As measured, C10H6N2O4 (P-1) has a volume of 10.78 Å³/atom (diffraction). Within rVV10, C10H6N2O4 (space group P-1) is found to have a volume of 9.9 Å³ per atom. Within MACE-MPA-0 (machine-learned potential), Pt3AgSi6 (space group R-3m) (remark: without LO-TO splitting) is found to have a highest zone-center phonon frequency of 296 cm⁻¹. Within DFT-r2SCAN, Ti3Mo2Al (space group P4/mmm) is found to have a volume of 16.0 Å³ per atom. Cd2Mn2SeTe3 (space group P3m1) was studied in DFT (LDA), where its largest spin moment on one atom equals 4.256 μB. Within MS-PBEl, BeAg2GeSe4 (space group Ama2) (remark: doubtful: it includes the strain energy of another functional's geometry) is found to have a formation energy of -0.20 eV per atom. Within DFT-HSE06, InGaB4As6 (space group Cm) is found to have a volume of 16.9 Å³ per atom. Within DFT-PBEsol, Ti4Pd (space group I4/mmm) is found to have a density of states within about 0.2 eV of the Fermi level of 1.363 states/eV per atom. Ni3HgAlGa (space group Pmmm) (-1% biaxial strain in the (001) plane) was studied in DFT-r2SCAN, where its lattice constant a equals 2.906 Å, its lattice constant b equals 5.695 Å, its lattice constant c equals 9.341 Å, its density equals 10.17 g/cm³, its mean distance to the nearest neighbour equals 2.497 Å and its shortest distance from Ga to its first shell of neighbours equals 2.426 Å.